Task: estimate the r2SCAN+rVV10 result for triclinic Sc$_2$Si$_2$Te$_3$Se$_2$S (space group P1).
Answer: volume 27.3 Å³ per atom

Task: estimate the r2SCAN+rVV10 result for the trigonal Ra$_6$AgS$_5$ (01-13) surface (space group P-3m1).
Answer: surface energy 0.45 J/m²

Task: estimate the r2SCAN+rVV10 result for orthorhombic CdBrCl (space group Pnma).
Answer: density-of-states mass of the electrons 0.32 mₑ, density-of-states mass of the holes 2.82 mₑ, electrons' least distance to the next band, among the states near their edge 0.91 eV, electron mass in the lightest direction 0.30 mₑ, electron mass in the heaviest direction 0.34 mₑ and distance from the electrons' edge to the other spin's 0.00 eV

Q: What does r²SCAN give for monoclinic GeSi$_3$H$_4$ (space group Pm)?
A: The net magnetic moment is 0.00 μB per atom.

Q: What does r²SCAN give for cubic Laves phase ThIr$_2$?
A: The bulk modulus is 216 GPa.

Q: What does r²SCAN give for tetragonal BaCu$_2$O$_4$ (space group I4$_1$/a)?
A: The volume is 13.3 Å³ per atom.

Task: estimate the r²SCAN result for the (001) surface of AgRu(SO4)2 (space group C2/m) (remark: may be polar).
Answer: surface energy 0.70 J/m²

Task: estimate the r2SCAN+rVV10 result for trigonal bismuth monosulfide (BiS) (space group P-3m1).
Answer: density 7.25 g/cm³, energy above competing phases 40 meV/atom, cohesive energy 3.15 eV/atom and states at Fermi level 0.09 per eV per atom
In the lab, BiS (phase not stated) shows a density of 7.7 g/cm³.

Q: What does r²SCAN give for Mg5Ti2Nb2C3O6 (space group P63/mmc)?
A: The formation energy is -2.20 eV per atom.

Task: estimate the r2SCAN+rVV10 result for trigonal Zn$_2$Ni(BF$_4$)$_2$F$_6$ (space group P-3).
Answer: volume 11.2 Å³ per atom

Q: What does HSE give for monoclinic Se$_7$S$_2$ (space group C2)?
A: The calculated least direct gap is 2.02 eV and the calculated band gap with spin-orbit coupling is 1.81 eV.

Task: estimate the r²SCAN result for orthorhombic Nb$_3$Ga$_2$B$_4$ (space group Immm).
Answer: net magnetic moment 0.00 μB per atom

Task: estimate the GGA-PBEsol result for rhombohedral BiAlO$_3$ (space group R3c).
Answer: formation energy -2.16 eV per atom

Q: What does an optimally tuned hybrid with spin-orbit coupling give for orthorhombic Tl$_2$Ga$_2$Se$_3$S (space group Aea2)?
A: The calculated band gap is 1.45 eV.

Task: estimate the r2SCAN+rVV10 result for Ga4As3P (space group P-43m).
Answer: net magnetic moment 0.00 μB per atom

Q: What does r²SCAN give for monoclinic Al$_{13}$O$_{20}$ (space group C2/m) (remark: the magnetic order is undecided)?
A: The net magnetic moment is 0.03 μB per atom.

Q: What does r²SCAN give for the (22-41) surface of ErPt2Al3 (space group P6/mmm)?
A: The surface energy is 1.61 J/m².

Task: estimate the r²SCAN result for CaTbScO4 (space group Pnma).
Answer: formation energy -3.67 eV per atom

Task: estimate the a calculation of effective masses (r2SCAN on HSE06's structure, without spin-orbit coupling) result for Mg10Ni5Sc4O21 (space group C2/m).
Answer: hole mass in the lightest direction 21.86 mₑ, density-of-states mass of the holes 16.56 mₑ, holes' distance to the next band at their edge 0.03 eV, holes' least distance to the next band, among the states near their edge 0.00 eV and distance from the holes' edge to the other spin's 0.00 eV

Task: estimate the r2SCAN+U+rVV10 result for O3-cobalt(IV) oxide.
Answer: barrier to sliding 1.51 meV/Å² and barrier to sliding, at the harder gap if there are two 1.51 meV/Å²

Task: estimate the r2SCAN+rVV10 result for cubic RbWO$_3$ (space group Pm-3m).
Answer: density 8.50 g/cm³, energy above competing phases 44 meV/atom, cohesive energy 5.85 eV/atom and states at Fermi level 0.20 per eV per atom

Task: estimate the r²SCAN result for FeNi3Si8 (space group Pm-3m).
Answer: net magnetic moment 0.00 μB per atom

Q: What does r²SCAN give for tetragonal Ba$_3$In$_2$O$_6$ (space group I4/mmm)?
A: The bulk modulus is 100 GPa.

Task: estimate the r²SCAN result for Sc3Mg12Si (space group P21/m).
Answer: shear modulus 24 GPa and Young's modulus 61 GPa

Task: estimate the HSE result for orthorhombic BaLu$_2$O$_4$ (space group Pnma).
Answer: volume 14.9 Å³ per atom

Task: estimate the r2SCAN+rVV10 result for the orthorhombic HoErWB$_6$ (2 3 1) surface (space group Pbam).
Answer: surface energy 2.63 J/m²

Task: estimate the r2SCAN+rVV10 result for monoclinic CsTi$_6$SnBi$_3$ (space group C2/m) (NSP calculation).
Answer: formation energy -0.37 eV per atom

Task: estimate the r²SCAN result for orthorhombic YAl$_2$N$_3$ (space group Cmc2$_1$).
Answer: density 4.12 g/cm³, energy above competing phases 99 meV/atom and cohesive energy 5.92 eV/atom

Q: What does r²SCAN give for the (210) surface of HfCoGe (space group Pnma)?
A: The work function is 4.36 eV.

Q: What does r2SCANh give for Sr16Sn7PoO32 (space group P2/m)?
A: The formation energy is -2.57 eV per atom.

Task: estimate the GGA-PBEsol result for PdSn2 (space group Fm-3m).
Answer: volume 22.3 Å³ per atom
When PdSn2 (I41/acd) is measured, the volume is 21.37 Å³/atom (diffraction).

Q: What does r2SCAN+rVV10 give for trigonal zirconium tritelluride (ZrTe$_3$) (space group P-3m1)?
A: The net magnetic moment is 0.00 μB per atom.